First-principles data

PBE run on NaLaO2 (space group I41/amd), (001) surface, 8.5 Å film (remark: doubtful: the cell isn't fully relaxed) finished: E_surf = 0.5 J m⁻²
LDA run on MoS3Se3W2 (space group Cm), 2D form, 1 monolayer (remark: doubtful: it includes the strain energy of another functional's geometry) finished: E_f = -0.8 eV/atom
PBEsol run on Bi2Sb2Se3Te3, neutral Se vacancy (site 2 of 3) in a sheet, 20-atom cell, from the pure elements finished: defect formation energy = 1.4 eV
PBE+D3(BJ) run on gamma-gallium(II) selenide (space group R3m), 2D form, 1 monolayer finished: energy of cleavage = 0.3 J m⁻²
rev-vdW-DF2 run on InN3Sc2 (space group P-3m1), (10-10) surface, thickness t = 11.2 Å finished: EA = 3.7 eV
r2SCAN run on ordered Ba0.5Ca0.5HfO3 (space group I-42m) finished: electron effective mass = 0.85 m0
PBE run on ordered W0.5Mo0.5Se2 (space group P-6m2), aluminum-on-molybdenum substitution, on 1 of 4 sublattice sites (remark: doubtful: it includes the strain energy of another functional's geometry) finished: substitutional energy = 2.8 eV
LDA run on 1T-titanium(IV) selenide (space group P-3m1), 2D form, 1 monolayer finished: E_f = -1.1 eV/atom
PBEsol run on ordered Mg0.5Zn0.5Sn0.5Ge0.5O3 (space group R3), aluminum-on-zinc substitution, on 1 of 4 sublattice sites finished: unit-cell edge length a = 5.159 angstrom, lattice constant c = 13.80 angstrom, mean dopant-site bond length (CN = 3) = 1.882 angstrom, relative change in volume per atom = -0.326 %
PET-OMat-S (machine-learned potential) run on chalcopyrite cadmium germanium diarsenide finished: E_f = -0.1 eV/atom; vs experimental value: formation enthalpy -64.8 kJ/mol
LDA run on AsIMo (space group P6_3mc), neutral antisite molybdenum on the iodine sublattice, 24-atom supercell, referenced to the pure elements (remark: doubtful: it includes the strain energy of another functional's geometry) finished: defect formation energy = 4.1 eV
PET-OMAD-S (machine-learned potential) run on YScInN3 (space group I4mm) finished: compression modulus = 169 GPa
PET-OMat-S (machine-learned potential) run on C2CaGa2 (space group P2/m), (110) surface, thickness t = 10.2 Å finished: E_surf = -0.1 J m⁻²
PBEsol run on Al3GaIn8P12 (space group P1) finished: electron effective mass = 0.10 m0
PET-MAD-S 1.6+D3(BJ) (machine-learned potential) run on Ca2NCl (space group P-3m1), (11-20) surface, 7.2 Å film finished: E_surf = 1.1 J m⁻²
LDA+SOC run on MoReS4 (space group Pm) finished: D(E) averaged from about 0.2 eV below to about 0.2 eV above E_F = 0.466 states/eV per atom
PET-MAD-S 1.6 (machine-learned potential) run on matlockite ClFPb, (100) surface, thickness t = 8.1 Å finished: E_surf = 0.3 J m⁻²
PBE run on ordered Sn0.5Ge1.5SiN4 (space group Pm), neutral silicon vacancy (site 1 of 2), supercell size: 28 atoms (remark: doubtful) finished: calculated largest eigenvalue gap in the neighborhood of the Fermi level = 1.141 eV
MACE-MPA-0 (machine-learned potential) run on CGe2Si3 (space group I-4m2), (100) surface, thickness t = 9.1 Å finished: E_surf = 0.8 J m⁻²
PBEsol run on NbO4W (space group Cmmm) finished: atomic volume = 11 Å^3/atom
PET-OMat-S (machine-learned potential) run on ordered In0.75Ga0.25Te (space group I-42m), (100) surface, thickness t = 12.3 Å finished: E_surf = 0.1 J m⁻²
PBE run on N3NbTaZr (space group Cm) finished: E_f = -1.3 eV/atom
r2SCAN run on GeO4Ti (space group Cmmm) finished: electron effective mass = 0.64 m0
r2SCAN run on ordered Ga0.8Al0.2P (space group I-4m2), (100) surface, thickness t = 3.9 Å (remark: doubtful: it includes the strain energy of another functional's geometry) finished: E_surf = 0.7 J m⁻²
PBE run on zirconium mononitride (space group P6_3/mmc), (10-10) surface, thickness t = 11.1 Å finished: D(E) averaged from about 0.2 eV below to about 0.2 eV above E_F = 0.400 states/eV per atom
LDA run on In3AlO6 (space group R3), neutral In vacancy (site 2 of 3), 40-atom cell finished: total magnetic moment per cell = 2.999 μB, max. atomic spin moment m_s = 0.314 μB
PBE run on AuZr2 (space group I4/mmm), (100) surface, thickness t = 8.3 Å finished: work function Φ = 3.5 eV
PBE run on calcium carbodiimide (space group R-3m), neutral antisite nitrogen on the carbon sublattice, supercell size: 32 atoms finished: mean outward NN displacement Δr around the defect = -0.004 angstrom, maximum change in position of a host atom = 0.018 angstrom
r2SCAN run on TaMoN2 (space group P3), V substituting for Mo (site 2 of 3), 1 in 9 finished: unit-cell edge length a = 5.160 angstrom, lattice constant c = 5.734 angstrom, mean dopant-site bond length (CN = 6) = 2.105 angstrom, relative change in volume per atom = -0.820 %
PBE run on GeMoSi (space group I4mm), tungsten-on-molybdenum substitution, 11.1% W substitution finished: unit-cell edge length a = 3.278 angstrom, lattice constant c = 8.084 angstrom, mean dopant-site bond length (CN = 10) = 2.680 angstrom, relative change in volume per atom = 0.065 %
HSE06 run on AlPPt2Ti2 (space group R3m) finished: calculated largest eigenvalue gap in the neighborhood of the Fermi level = 1.417 eV, calculated E_gap (HOMO-LUMO) = 1.417 eV
PBE+D3(BJ) run on 3R-molybdenum(IV) selenide (space group R3m), chlorine-on-selenium substitution (site 1 of 2), doped with 7.14% chlorine and biaxially strained by -0.75% in the (0001) plane finished: calculated largest eigenvalue gap in the neighborhood of the Fermi level = 0.739 eV, calculated E_gap (HOMO-LUMO) = 0.000 eV; vs experimental value: MoSe2 (3-layer polytype, R3m): optical gap 1.4 eV (nanostructure, 2 layers, 4 K, photoluminescence)